NaCl-type CdS by r²SCAN => average volume per atom 20.4 Å³/atom; vs measured: CdS (F-43m): volume = 24.81 Å³/atom (diffraction)
BaLaInO4 (I4mm) by PBE => E$_{form}$ -2.44 eV per atom
trigonal HfNbWC$_{3}$ (P3m1) by MACE-MPA-0 (machine-learned potential) => c$_{44}$ 207.2 GPa, Poisson's ratio (Voigt–Reuss–Hill average) 0.281, longitudinal sound velocity v$_{l}$ (polycrystalline) 6.847 km/s, aggregate shear-wave velocity V$_{S}$ 3.782 km/s, Debye temperature from elastic constants 558.5 K
Sr2TiVO6 (P4/mmm) by SCAN (remark: doubtful: it includes the strain energy of another functional's geometry) => E$_{form}$ -3.31 eV per atom